Computed values

* Cs2TlCrF6 (Fm-3m): r2SCAN+rVV10 calculated E_gap 3.43 eV
* MgHf₃Ir₂NiIn₂ (Amm2): HSE06 calculated E_gap 0.00 eV
* barium yttrium lithium sulfide (BaYLiS₃) (P2₁/m): HSE06 calculated E_gap 2.70 eV
* lanthanum vanadium selenide (LaVSe₄) (I4₁/a): GW (G0W0@r2SCAN) calculated E_gap 1.38 eV
* Ti-Au compound Ti₃Au (Pm-3m), in the Ti₃Cu lattice: PBEsol calculated E_gap 0.00 eV [expt.: unstrained Ti3Au (A15, Pm-3n): band gap = 0 eV (a metal, no gap)]
* Ga6N2P3As (P3m1): MN15 calculated E_gap 1.29 eV
* Co-Ni-Al compound Co₂Ni₃Al₃ (Amm2): PBEsol+DMFT calculated E_gap 0.00 eV
* PbGeSi₄N₈ (I-4), sheared by +1.5% between the [100] and [001] axes: r2SCANh calculated E_gap 3.14 eV
* ScAg₂SbS₄ (P2/m): PBE0 calculated E_gap 1.56 eV
* Sn4Se5S3 (Pm): DD-RSH-CAM+SOC calculated E_gap 1.45 eV
* LuGaB₂O₆ (R-3): PBEsol+D3(BJ) calculated E_gap 4.77 eV
* C₁₄H₁₂O₈S₄ (P-1), pressure: 3 GPa: DD-r2SCANH calculated E_gap 2.29 eV
* BaCaScTiO₆ (F-43m): MS-B86bl calculated E_gap 0.00 eV
* titanium nickel sulfide (TiNi₄S₄) (I-42m): r²SCAN calculated E_gap 0.00 eV
* trirutile MgBi₂O₆, uniaxial strain ∥ [110]: +3%: HSE06 calculated E_gap 0.98 eV [expt.: unstrained MgBi2O6 (trirutile, P42/mnm): band gap = 1.66 eV (powder, UV-Vis diffuse reflectance)]
* Ca2H3Br (P-3m1), +0.8% uniaxial strain along [0001]: TASK calculated E_gap 3.12 eV
* titanium zirconium carbide (TiZr₂C₂) (Immm), biaxially strained by +3% in the (001) plane, cell otherwise fixed: HSE12 calculated E_gap 0.00 eV
* cesium lanthanum tin oxide (CsLaSn₂O₆) (P4/mmm), uniaxial ε_[001] = -1.5%, ε_⊥ = 0: PBE0@PBE calculated E_gap 3.56 eV
* CdI2-type silicon disulfide: HSE06+D3 calculated E_gap 2.27 eV
* hexagonal lanthanum(III) oxide, sheared by +3.6% between the [11-20] and [1-100] axes: r2SCANh calculated E_gap 5.03 eV [expt.: unstrained La2O3 (P-3m1): band gap = 6.0 eV (indirect, approximate)]
* TiIrGe (P-6m2): HSE06 calculated E_gap 0.00 eV [expt.: TiIrGe (Pnma): band gap = 0 eV (a metal, no gap)]
* α-lead(IV) oxide: HSE06 calculated E_gap 0.18 eV [expt.: PbO2 (β, P42/mnm): optical gap = 1.7 eV]
* ST12 silicon: PBEsol calculated E_gap 1.02 eV [expt.: Si (diamond structure, Fd-3m): band gap = 1.1 eV (0 K)]
* Mg-Mn-Cu-Pt compound MgMnCuPt (F-43m): r²SCAN (remark: not the ground state) calculated E_gap 0.00 eV